1. orthorhombic AlCuSeTe in I212121, No. 24: vdW-DF2 volume per atom 27 Å^3/atom
2. tetragonal BiAgOSe in P4/nmm, No. 129: mBJ calculated band gap 1.1 eV [measured: band gap = 0.95 eV (powder, diffuse reflectance)]